According to PET-OMat-S (machine-learned potential), Sc₃In₃GaN₇ in R3m (under biaxial strain of -1% in the (0001) plane) has an atomic volume of 11.7 Å3/atom.
According to PET-OMat-S (machine-learned potential), MgZnO₂ in Pmmn has an atomic volume of 9.9 Å3/atom.
At the HSE06 level, NiAgIn₄ in P4/mmm shows an atomic volume of 21.7 Å3/atom.
According to HSE06+D3, Ga2PbBr6 in R3 (-3% biaxial strain in the (0001) plane) has an atomic volume of 33.9 Å3/atom.
According to WC, KYS₂ in R-3m (under biaxial strain of +1% in the (11-20) plane) has an atomic volume of 25.5 Å3/atom. Experimentally, unstrained KYS2 (R-3m) has a volume of 25.54 Å³/atom (293 K, diffraction).
At the HSE06 level, CdAgPt₂In₂ in P-4m2 shows an atomic volume of 21.5 Å3/atom.
At the PBEsol level, Ba₂CaWO₆ in I4/m shows an atomic volume of 14.6 Å3/atom. Measurements on it find a volume of 14.76 Å³/atom (diffraction).
According to HSE06, Ir2Ni in P-3m1 (-1% uniaxial strain along [11-20]) has an atomic volume of 13.3 Å3/atom.
At the PBEsol level, V₃Mo₂Rh in P4/mmm shows an atomic volume of 13.8 Å3/atom.
At the HISS level, ZrTiB₄ in P6/mmm (periodic 1/1 multilayer) shows an atomic volume of 9.2 Å3/atom.
According to HSE06, C54 RuAl₂ (under biaxial strain of +1% in the (100) plane) has an atomic volume of 13.8 Å3/atom.
At the PBEsol level, YPd in Cmcm (+1.2% uniaxial strain along [010]) shows an atomic volume of 21.7 Å3/atom.
According to MACE-MPA-0+D3(BJ) (machine-learned potential), rhombohedral WS₂ (at p = 1.5 GPa) has an atomic volume of 17.1 Å3/atom. Measurements on WS2 (R3m) at ambient pressure find a volume of 17.74 Å³/atom (diffraction).
According to r²SCANh, ScNbAl₄ in F-43m has an atomic volume of 16.6 Å3/atom.
At the HISS level, CsRb₂MnO₄ in I-4 shows an atomic volume of 23.1 Å3/atom.
According to LDA, Ge₄SF₆ in R3 (at p = 3 GPa) has an atomic volume of 14.3 Å3/atom.
At the HSE06+D3(BJ) level, ZrVI6 in P-31m (at 4 GPa) (remark: not the ground state) shows an atomic volume of 30.2 Å3/atom.
According to r2SCAN, Be₄CdTe₅ in I-4m2 (-0.8% [001] uniaxial strain) has an atomic volume of 24.8 Å3/atom.
According to PBEsol, La2Ta3NbRu6 in I4mm has an atomic volume of 17.5 Å3/atom.
According to mBEEF, Rb₂ZnSnTe₄ in I-42m has an atomic volume of 37.7 Å3/atom.
According to MACE-MPA-0 (machine-learned potential), AuInSb in R-3m has an atomic volume of 26.0 Å3/atom.
At the r²SCAN+SOC level, BaCaS₂ in R-3m shows an atomic volume of 27.9 Å3/atom.
According to PBEsol, half-Heusler LiMgSb in F-43m has an atomic volume of 24.0 Å3/atom.
According to r2SCAN, Cd8S3Se5 in R3m has an atomic volume of 27.5 Å3/atom.
At the vdW-DF3-opt2 level, NaMg₂InSe₄ in I-42m shows an atomic volume of 28.4 Å3/atom.
According to PET-OMat-S (machine-learned potential), Ga₇NP₃As₃ in R3m has an atomic volume of 20.8 Å3/atom.
According to r2SCAN, ScCo₃B₂ in P6/mmm has an atomic volume of 10.0 Å3/atom. In the lab, it shows a volume of 10.27 Å³/atom (diffraction).
According to HSE06, MgCd₂ZnTe₄ in Pmm2 has an atomic volume of 33.3 Å3/atom.
According to SevenNet-0 (machine-learned potential), NaPbIrH₆ in F-43m has an atomic volume of 11.0 Å3/atom.
According to LDA, Sr₂CaGaN₃ in P4/mmm has an atomic volume of 17.3 Å3/atom.
At the rVV10 level, Na₂MoBr₆ in R-3 (-3% [11-20] uniaxial strain) shows an atomic volume of 28.1 Å3/atom.
According to PBEsol, D022-type Ni₃Al has an atomic volume of 10.9 Å3/atom.